DFT results

HfV4Mo3 intermetallic [P4/mmm, tetragonal]
functional: PET-OMat-S (machine-learned potential)
average volume per atom: 15.2 Å3/atom

cubic indium nitride, under 7.5 GPa
functional: GGA-PBEsol
average volume per atom: 14.7 Å3/atom
measured: InN (P63mc) at ambient pressure: volume 15.39 Å³/atom (diffraction)

Hf3Ru [Immm]
functional: r²SCAN
average volume per atom: 19.4 Å3/atom

vanadium(III) sulfide [R-3c, rhombohedral], under 4 GPa
functional: HSE
average volume per atom: 14.6 Å3/atom

Zn2ScSn [P4/mmm]
functional: PET-OMat-S (machine-learned potential)
average volume per atom: 18.8 Å3/atom

NaZr2SbTe2 [R-3m, rhombohedral]
functional: HSE
average volume per atom: 27.0 Å3/atom

PdAl2 intermetallic [P-62m, hexagonal]
functional: GGA-PBEsol
average volume per atom: 15.0 Å3/atom

PdIn2 intermetallic [Fm-3m, cubic]
functional: PET-OMAD-S (machine-learned potential)
average volume per atom: 21.4 Å3/atom

TaNbN2 (tantalum niobium nitride) [Pmm2, orthorhombic]
functional: PET-MAD-S 1.6 (machine-learned potential)
average volume per atom: 10.8 Å3/atom

Ca2AuCuP2 (calcium gold copper phosphide) [P-6m2, hexagonal], -0.5% (10-10) biaxial strain
functional: r²SCAN
average volume per atom: 19.6 Å3/atom

Ge3Sn3C2 [Pmm2, orthorhombic]
functional: PET-OMat-S (machine-learned potential)
average volume per atom: 20.6 Å3/atom

zinc metavanadate [C2, monoclinic]
functional: PET-MAD-S 1.6 (machine-learned potential)
remark: doubtful
average volume per atom: 12.7 Å3/atom

CsCdP [P4/nmm]
functional: r²SCAN
average volume per atom: 30.1 Å3/atom

Si2CGe [P3m1], +1.6% biaxial strain in the (0001) plane
functional: vdW-DF3-opt1
average volume per atom: 15.6 Å3/atom

BaCaAs2 (barium calcium arsenide) [P-6m2, hexagonal]
functional: r²SCAN
average volume per atom: 31.6 Å3/atom

Li2Cd2PSb [R3m, rhombohedral]
functional: GGA-PBEsol
average volume per atom: 21.2 Å3/atom